Computed values

Q: What does r²SCAN+rVV10, from the Fermi surface give for monoclinic Co3Se4?
A: The mean plasma frequency is 0.84 eV.

Task: estimate the r2SCAN result for karrooite (MgTi2O5) (Cmcm).
Answer: calculated lowest direct bandgap 3.30 eV
When MgTi2O5 (Cmcm) is measured, the band gap is 3.6 eV (298 K).

Task: estimate the r2SCAN result for pyrochlore Ca2Ta2O7.
Answer: formation energy from the elements -3.31 eV per atom

Task: estimate the r2SCAN result for CeNiBi (F-43m, no. 216).
Answer: relative energy of the ZrBeSi-type structure 94 meV per atom

Task: estimate the HSE06 result for chalcopyrite MgSiP2.
Answer: calculated band gap 1.96 eV
Experiment gives it a band gap of 2.34 eV (chalcopyrite, UV-vis-NIR transmittance).

Task: estimate the r2SCAN result for Ca3AsN (Pm-3m, no. 221).
Answer: shear modulus of elasticity 57 GPa and E-modulus 133 GPa

Task: estimate the HSE06 result for ScIn3S6 (R3).
Answer: calculated band gap 2.38 eV

Task: estimate the r2SCAN result for ZrGeSb (P4/nmm, no. 129).
Answer: V/N 21.2 Å^3/atom

Q: What does r²SCAN+rVV10 give for Ge3Se4 (P212121)?
A: The shear modulus of elasticity is 12 GPa and the E-modulus is 32 GPa.

Q: What does r2SCAN give for BiAl(BO3)2 (C2, no. 5)?
A: The shear modulus of elasticity is 20 GPa and the E-modulus is 50 GPa.

Task: estimate the r2SCAN result for SrLaZnRuO6 (P21).
Answer: net spin moment 0.00 μB/atom

Task: estimate the PBEsol+DMFT at 600 K, paramagnetic result for Sr2HfRuO6 (I4/m, no. 87).
Answer: instantaneous on-site magnetic moment m_inst (DMFT) 2.055 μB, long-lived local magnetic moment (DMFT) 1.71 μB and DMFT bandgap E_g in the PM phase 0.5 eV

Task: estimate the r2SCAN result for Rh3In2S2 shandite.
Answer: calculated band gap 0.00 eV

Q: What does r2SCAN give for Sc2Mn12GaGe11 (P-6m2, no. 187)?
A: The calculated band gap is 0.00 eV.

Task: estimate the rev-vdW-DF2 result for β-TeI (C2/m, no. 12).
Answer: theoretical density 5.50 g cm⁻³ and decomposition energy ΔE_d (compound minus competing phases) 0 meV per atom
Experiment gives it a density of 5.57 g/cm³ (β, single crystal, observed density, direct density measurement).

Q: What does r²SCAN+U+rVV10 give for Li2SnV3O8 (Cc, no. 9)?
A: The theoretical density is 4.79 g cm⁻³ and the decomposition energy ΔE_d (compound minus competing phases) is 7 meV per atom.

Task: estimate the PBEsol result for YMoC2 (Pnma, no. 62).
Answer: shear modulus of elasticity 114 GPa and E-modulus 290 GPa

Q: What does PBEsol give for W2Si (Fddd, no. 70)?
A: The compression modulus is 297 GPa.

Task: estimate the PBEsol result for Sr2CdAs2 (Cmc21, no. 36).
Answer: net spin moment 0.00 μB/atom

Q: What does AMSET (on r²SCAN's bands) give for Ga4SnSb2Te (I-42m, no. 121)?
A: The electron mobility in the cell is 27764.7 cm2/V·s and the μ_h in the photovoltaic cell is 499.8 cm2/V·s.

Task: estimate the r2SCAN result for the (121) surface of Y3Ag (Pnma).
Answer: surface formation energy 1.16 J m⁻²

Q: What does r2SCAN give for In4AsS3 (I4/mmm, no. 139)?
A: The V/N is 22.4 Å^3/atom.

Q: What does r²SCAN+rVV10 give for AcBiSe(110) (I4/mmm, no. 139)?
A: The surface formation energy is 0.70 J m⁻².

Q: What does PBEsol+DMFT at 600 K with a fixed double counting give for ThCr2Si2-type ScCo2Si2 (double counting: fixed, bands: pbesol, kelvin: 600)?
A: The minimum of the magnetic-ion character at the VBM and at the CBM (DMFT, 0 if gapless or if the gap is set by a wide band) is 0.00 %.

Task: estimate the r²SCAN+rVV10 result for CdSnSbP (Cc, no. 9).
Answer: V/N 29.4 Å^3/atom

Q: What does optB86b-vdW give for PdSe2I6 (P-1, no. 2)?
A: The V/N is 35.4 Å^3/atom.

Task: estimate the r²SCAN+rVV10 result for In4As3Te (I-42m).
Answer: theoretical density 5.41 g cm⁻³, decomposition energy ΔE_d (compound minus competing phases) 108 meV per atom, cohesion energy 3.05 eV per atom and density of states at the Fermi level 0.30 per eV per atom

Task: estimate the AFQMC on cohesion (with the RPA's size correction) result for chalcopyrite ZnGeP2.
Answer: AFQMC cohesive energy 3.38 eV per atom and relative correlation contribution to the cohesive energy 52 %

Task: estimate the HSE06 result for pyrochlore Tm2Sn2O7 (remark: 4f levels left out).
Answer: calculated band gap 4.50 eV

Q: What does diffusion Monte Carlo on cohesion (with LDA's fixed nodes) give for cubic CaF2?
A: The DMC cohesive energy is 5.50 eV per atom.
Experiment gives it a cohesive energy of 5.35 eV per atom.

Q: What does diffusion Monte Carlo on cohesion (with LDA's fixed nodes) give for BaSiN2 (Cmce)?
A: The DMC cohesive energy is 5.45 eV per atom.

Q: What does r2SCAN give for FeAu3 (P4/mmm)?
A: The V/N is 16.6 Å^3/atom.